Simulation summary

RuSi (F-43m) / PET-OMAD-S (machine-learned potential) / volume 18.1 Å3/atom
NiCl2 (P-3m1), at 3 GPa / rev-vdW-DF2 / volume 17.9 Å3/atom; vs observed: NiCl2 (R-3m) at ambient pressure: volume 20.31 Å³/atom (diffraction)
AgLiTaNbO₆ (R3) / LDA / volume 11.1 Å3/atom
ordered Ca₀.₅Sr₀.₅O₂ (I422), +3% uniaxial strain parallel to [001] / vdW-DF2 / volume 14.0 Å3/atom
Li₃Fe₃SbO₈ (C2/m) / PBE+U / volume 10.7 Å3/atom
P₂O₅ (Fdd2) / r²SCAN / volume 12.5 Å3/atom; vs observed: volume 12.45 Å³/atom (diffraction)
ordered Li₂Sn₀.₅Si₀.₅P₂ (Amm2) / SevenNet-l3i5 (machine-learned potential) (remark: doubtful: it relaxed to a cell whose proportions differ from the given one's by over 8%) / volume 19.0 Å3/atom
ordered Al₀.₂₅Ga₀.₇₅N (P3m1) / PET-OMAD-S (machine-learned potential) / volume 11.2 Å3/atom
Ca₂AlTaO₆ (P4/mmm) / SevenNet-l3i5+D3(BJ) (machine-learned potential) / volume 11.7 Å3/atom
ordered Cd₀.₅Zn₀.₅S (Ima2) / r²SCAN / volume 22.4 Å3/atom
CuInO2 (R3m) / SevenNet-0 (machine-learned potential) / volume 14.2 Å3/atom; vs observed: CuInO2 (R-3m): volume 13.60 Å³/atom (diffraction)
NiCu₅ (C2/m), +1% equibiaxial strain in (001) / GGA-PBEsol / volume 11.2 Å3/atom